DFT results

| Formula | Symmetry | System | experiment | Method | Remark | Result |
|---|---|---|---|---|---|---|
| HfZrMo2O8 | Pmmm | - | - | PET-OMat-S (machine-learned potential) | - | Hill-averaged shear modulus G_H 133.9 GPa; Young's modulus (Voigt–Reuss–Hill average) 341.0 GPa |
| Bi2O2Se | I4/mmm | under 4.5 GPa pressure | - | HSE06@PBE | - | computed bandgap energy 1.27 eV |
| Ca4Al2TaNbO12 | I4/mmm | - | - | LDA | doubtful | m_e* 0.39 m₀ |
| Re | Fm-3m | - | Re (P63/mmc): transverse speed of sound 2.89 km/s (ultrasonic), Debye temperature 430 K (low-temperature value); Re (hcp, P63/mmc): longitudinal speed of sound 5360 m/s (293 K); Re (hexagonal, P63/mmc): Poisson's ratio 0.26 (polycrystal, derived from measured elastic moduli) | LDA | - | C44 237.9 GPa; ν (Hill average) 0.286; polycrystalline longitudinal sound velocity 5.576 km s⁻¹; aggregate shear-wave velocity V_S 3.050 km s⁻¹; θ_D^el 417.1 K |
| Pb2BiTaO6 | I4/m | - | - | LDA | - | lowest zone-center optical phonon frequency (negative if imaginary) -132.4 cm-1 |
| In2GaAsSb2 | Pmn2_1 | - | - | PET-OMat-S (machine-learned potential) | - | heat of formation -0.16 eV/atom |
| In3Al2BN6 | P31m | +1% [0001] uniaxial strain | - | GGA-PBE | - | elastic strain energy 1.178 meV atom⁻¹; uniaxial stress (tension positive) 3.188 GPa |
| fcc Pd | - | - | volume 14.71 Å³/atom (diffraction) | PW91 | - | volume 15.4 Å^3/atom |
| Ca2HfSnO6 | I4/m | - | - | GGA-PBE | doubtful | directionally averaged hole effective mass (harmonic mean) 1.605 m₀ |
| VCoNiSi6 | I4mm | - | - | SevenNet-l3i5 (machine-learned potential) | - | B_0 167 GPa |
| FePdNi2 | P4/mmm | - | - | GGA-PBEsol | doubtful | mean Fermi velocity ⟨v_F⟩ 2.842 10⁵ m/s |
| Hf3Zr3O2 | C2 | +1% biaxial strain in the (001) plane | - | GGA-PBEsol | - | volume 17.3 Å^3/atom |
| gaspéite (NiCO3) | - | - | - | LDA | doubtful | m_e* 6.01 m₀ |
| In2NSb | Cm | -2.4% [100] uniaxial strain | - | PET-MAD-S 1.6 (machine-learned potential) | - | volume 23.2 Å^3/atom |
| Mg2CdZn3Se6 | P3m1 | (11-20) biaxial strain, ε = +0.5% | - | GGA-PBEsol | - | directionally averaged hole effective mass (harmonic mean) 0.377 m₀; elastic strain energy 0.277 meV atom⁻¹; mean in-plane stress (negative in compression) 0.444 GPa |
| Sr2TiSnO6 | P4/mmm | under 3 GPa pressure | - | GGA-PBEsol | - | volume 12.4 Å^3/atom |
| Pb4ZnS4Se | Cm | - | - | GGA-PBE | - | directionally averaged hole effective mass (harmonic mean) 1.538 m₀ |
| RuCoNi2 | R3m | - | - | r²SCAN+rVV10 | - | computed bandgap energy 0.00 eV |
| ordered Cs0.75Rb0.25 | Fm-3m | (111) biaxial strain, ε = +2% | - | GGA-PBEsol | - | density of states within about 0.2 eV of the Fermi energy 1.076 states/eV per atom; mean Fermi velocity ⟨v_F⟩ 4.499 10⁵ m/s; elastic strain energy 1.305 meV atom⁻¹; mean in-plane stress (negative in compression) 0.099 GPa |
| WSeTe | P63mc | +1% uniaxial strain along [11-20] | - | HSE06@PBE | - | computed bandgap energy 1.03 eV |
| TaNbRu2 | P4mm | +4.5% biaxial strain in the (110) plane, other dimensions held | - | r²SCAN | - | density of states within about 0.4 eV of the Fermi energy 0.719 states/eV per atom; elastic strain energy 92.93 meV atom⁻¹; mean in-plane stress (negative in compression) 18.74 GPa |
| CaZnO2 | P-6m2 | - | - | GGA-PBEsol | - | lowest zone-center optical phonon frequency (negative if imaginary) -131.3 cm-1 |
| WNbSe4 | P-3m1 | - | - | PBE+D3(BJ) | - | density of states within about 0.4 eV of the Fermi energy 0.386 states/eV per atom |
| Pt3S2Se4 | Cm | +1% uniaxial strain along [001] | - | GFN1-xTB (tight binding) | doubtful: it relaxed to a cell whose proportions differ from the given one's by over 8% | volume 19.0 Å^3/atom |
| Heusler Rh2CuSn | Fm-3m | (001) biaxial strain, ε = +1.2% | - | r²SCAN | without LO-TO splitting | maximum zone-center phonon frequency (no LO-TO splitting) 208 cm-1 |
| CdAlGaS4 | I-4 | - | - | GGA-PBE | - | m_e* 0.24 m₀ |
| CrSb | F-43m | at 10 GPa | - | SevenNet-0 (machine-learned potential) | - | enthalpy relative to the P63/mmc phase 872.5 meV atom⁻¹ |
| TlGaSeTe | Fmmm | -1.6% uniaxial strain along [100] | - | GGA-PBEsol | doubtful: the k-points may have missed a band edge, or a crossing of bands | computed bandgap energy 0.16 eV |
| PbMg3Se2Te2 | Cm | using the PbCd3Se2Te2 cell parameters | - | GGA-PBEsol | - | computed direct band gap 1.977 eV |
| Ba3Ca | Pm-3m | - | - | GGA-PBE | - | volume 58.8 Å^3/atom |
| Tl3AsS3 | R3m | - | - | HSE06@PBE | - | computed direct band gap 1.301 eV |
| ordered Si0.5Ge0.25Sn0.25 | P-4m2 | +1% (110) biaxial strain, out-of-plane dimension fixed | - | PET-MAD-S 1.6 (machine-learned potential) | - | elastic strain energy 2.325 meV atom⁻¹; mean in-plane stress (negative in compression) 1.481 GPa |